## Co3Cu2 [C2/m], (100) in-plane biaxial strain of +0.8%
PBE results
net magnetic moment μ: 0.97 μ_B/atom

## MnNiP [P-62m]
MS2 results
net magnetic moment μ: 0.86 μ_B/atom

## SnNiPF [P4/mmm], at p = 12 GPa
PBE results
net magnetic moment μ: 0.17 μ_B/atom

## BaMnS3 [P6_3/mmc], spin-polarized, FM
PBE results
net magnetic moment μ: 0.59 μ_B/atom

## Ni4SiPd3 [Pm], with the lattice vectors of Ni4SiGe3
PBE results
net magnetic moment μ: 0.16 μ_B/atom

## ilmenite-type MnCoO3
PBE results
net magnetic moment μ: 0.00 μ_B/atom
measured: saturation moment per atom = 0.14 μB (ilmenite, approximate, per formula unit)

## Fe4PtNi3 [C2/m], (001) in-plane biaxial strain of -1%
PBEsol results
net magnetic moment μ: 1.59 μ_B/atom

## fcc nickel
LDA (VWN) results
net magnetic moment μ: 0.63 μ_B/atom
measured: saturation moment per atom = 0.606 μB (fcc, 0 K)

## FeCr3C4 [Pmmm]
PBEsol results
net magnetic moment μ: 0.64 μ_B/atom

## RbK2VF7 [P4/mbm]
r2SCAN results
net magnetic moment μ: 0.09 μ_B/atom

## Mo4AlSe8 [F-43m]
PBE results
net magnetic moment μ: 0.07 μ_B/atom

## CsTiBr3 [P6_3/mmc]
PBE results
net magnetic moment μ: 0.30 μ_B/atom

## VSnHfSe6 [P3m1]
rev-vdW-DF2 results
net magnetic moment μ: 0.12 μ_B/atom

## Mn2HgSn [Pmmm]
r2SCAN results
remark: not the ground state
net magnetic moment μ: 1.96 μ_B/atom

## LiAgMnF6 [P-3]
PBE+U results
net magnetic moment μ: 0.33 μ_B/atom

## CeAsO [P4/nmm]
r2SCAN results
remark: doubtful: the cells may be in different spin or electronic states, so their differences needn't come from the stated change
net magnetic moment μ: 0.30 μ_B/atom

## La3FeAl2O9 [P4/mmm]
LDA results
net magnetic moment μ: 0.15 μ_B/atom

## Cr4OS3Cl4 [Pmm2]
r2SCAN results
net magnetic moment μ: 1.00 μ_B/atom

## SrRu2TiO6 [P4/mmm]
PBEsol results
net magnetic moment μ: 0.12 μ_B/atom

## VNbC2 [P-6m2], at p = 10 GPa
PBE results
net magnetic moment μ: 0.15 μ_B/atom

## Fe2Pt3Pd3 [P-4m2]
PBEsol results
net magnetic moment μ: 1.08 μ_B/atom

## In2Al2V2O9 [Pbam]
PBE+U results
net magnetic moment μ: 0.13 μ_B/atom

## Ag3Co3CrO8 [R-3m]
r2SCAN results
net magnetic moment μ: 0.17 μ_B/atom

## Li2MnP2O7 [C2/c]
r2SCAN results
net magnetic moment μ: 0.00 μ_B/atom

## LaBiFe2O6 [R3], (0001) in-plane biaxial strain of -2%
LDA results
net magnetic moment μ: 0.00 μ_B/atom

## Co3Ag [I4/mmm], spin-polarized, FM
PBEsol results
net magnetic moment μ: 1.30 μ_B/atom

## iron [Fm-3m]
LDA results
remark: doubtful
net magnetic moment μ: 0.02 μ_B/atom
measured: Fe (Im-3m): saturation moment per atom = 2.22 μB (magnetization)

## CoAgAl2 [P4/mmm], (001) in-plane biaxial strain of -3.6%
PBE results
net magnetic moment μ: 0.09 μ_B/atom

## TaNiGe [Pnma]
PBE results
net magnetic moment μ: 0.00 μ_B/atom

## PdFe [C2/m], with the lattice vectors of NiFe
PBEsol results
net magnetic moment μ: 1.44 μ_B/atom
measured: unstrained PdFe (disordered fcc, Fm-3m): saturation moment per atom = 1.5 μB (298 K, atomically disordered)

## Ti3Mn3InSb [Amm2]
LDA results
remark: doubtful
net magnetic moment μ: 0.52 μ_B/atom

## CoCu3Al5 [P2/m], at p = 2 GPa
PW91 results
net magnetic moment μ: 0.04 μ_B/atom